{"formula": "ordered Hg0.125Zn0.875S0.75Te0.25", "sg": "P3m1", "case": "+3% biaxial strain in the (0001) plane, other dimensions held", "xc": "DFT (PBEsol)", "ΔE vs. the undeformed cell [meV per atom]": 17.29, "average of the two in-plane principal stresses (tension taken as positive) [GPa]": 3.926}
{"formula": "IrNbSi", "sg": "F-43m", "expt.": "IrNbSi (Pnma): volume = 14.76 Å³/atom (diffraction)", "xc": "hybrid DFT (HSE06)", "volume [A^3/atom]": 17.1}
{"formula": "In4Sn", "sg": "C2/m", "xc": "r2SCAN+SOC", "density of states within about 0.4 eV of the Fermi energy [states/eV per atom]": 0.446}
{"formula": "ordered InP0.5Sb0.5", "sg": "P3m1", "xc": "PBEsol+D3", "remark": "doubtful: it includes the strain energy of another functional's geometry", "E_form [eV per atom]": -0.08}
{"formula": "Mg6S5Se", "sg": "C2/m", "xc": "LAK", "remark": "doubtful: it includes the strain energy of another functional's geometry", "E_form [eV per atom]": -1.59}
{"formula": "NaCl-type GaTe", "expt.": "GaTe (C2/m): volume = 29.94 Å³/atom (diffraction)", "xc": "MS2", "volume [A^3/atom]": 24.1}
{"formula": "HfS3Se5Sn3", "sg": "P3m1", "case": "+1% uniaxial strain along [11-20]", "xc": "rVV10", "volume [A^3/atom]": 25.6}
{"formula": "YSc2InN4", "sg": "Cmmm", "case": "-0.5% biaxial strain in the (001) plane", "xc": "PET-OMAD-S (machine-learned potential)", "ΔE vs. the undeformed cell [meV per atom]": 0.737, "average of the two in-plane principal stresses (tension taken as positive) [GPa]": -1.944}